Computed values

| Compound | Space group | Case | measured | Method | Remark | Highest Γ-point phonon frequency [1/cm] |
|---|---|---|---|---|---|---|
| cubic BaTiO3 | Pm-3m | +2% biaxial strain in the (001) plane | unstrained BaTiO3 (P4mm): highest zone-centre phonon = 515 cm⁻¹ (single crystal, Raman) | GGA-PBE | without LO-TO splitting | 449 |
| HgZnS2 | P3m1 | at 3 GPa | - | GGA-PBEsol | without LO-TO splitting | 347 |
| α-Mg | - | +1% biaxial strain in the (0001) plane | unstrained Mg (hcp, P63/mmc): highest zone-centre phonon = 7.23 THz, or 241 cm⁻¹ (290 K, Γ3+ mode, from force-constant fit to measured phonon data) | PET-OMAD-S (machine-learned potential) | without LO-TO splitting | 250 |
| SnGeSe2 | - | sheet, +2% biaxial strain in its plane | - | GGA-PBEsol | without LO-TO splitting | 228 |
| Ge5 Si1 | Imm2 | -0.5% biaxial strain in the (001) plane | - | Tersoff (force field) | without LO-TO splitting | 429 |
| Cs2 O1 | R$\bar{3}$m | - | - | GGA-PBE | without LO-TO splitting | 272 |
| ordered PbSi$_{0.5}$Ge$_{1.5}$ | Cm | - | - | PET-OMat-S (machine-learned potential) | without LO-TO splitting | 331 |
| Hf2 Pd1 | Fm$\bar{3}$m | - | - | GGA-PBE | without LO-TO splitting | 145 |
| C1 Hf1 | P6$_3$mc | - | - | GGA-PBE | without LO-TO splitting | 653 |
| B2 N1 P1 | P3m1 | +2% biaxial strain in the (11-20) plane, other dimensions held | - | GFN1-xTB (tight binding) | without LO-TO splitting | 896 |
| Fe1 Mn1 Pb4 | I422 | - | - | MACE-MPA-0 (machine-learned potential) | without LO-TO splitting | 128 |
| Föppl-structure LiO | - | +1% uniaxial strain along [11-20], other dimensions held | unstrained LiO (P63/mmc): highest zone-centre phonon = 788 cm⁻¹ (powder, Raman) | GGA-PBEsol | without LO-TO splitting | 829 |
| LiSbZr2O6 | P4/mmm | - | - | SevenNet-0 (machine-learned potential) | without LO-TO splitting | 763 |
| Cs1 O1 S1 Sc1 | Pmm2 | - | - | MACE-MPA-0 (machine-learned potential) | without LO-TO splitting | 372 |
| Mg2 O3 Zn1 | P$\bar{3}$m1 | +2% biaxial strain in the (0001) plane, other dimensions held | - | rigid-ion Morse (force field) | without LO-TO splitting | 679 |
| Cs2AgSbCl6 double perovskite | Fm-3m | +2% biaxial strain in the (110) plane, other dimensions held | unstrained Cs2AgSbCl6 (Fm-3m): highest zone-centre phonon = 288 cm⁻¹ (powder, Raman) | GGA-PBEsol | without LO-TO splitting | 252 |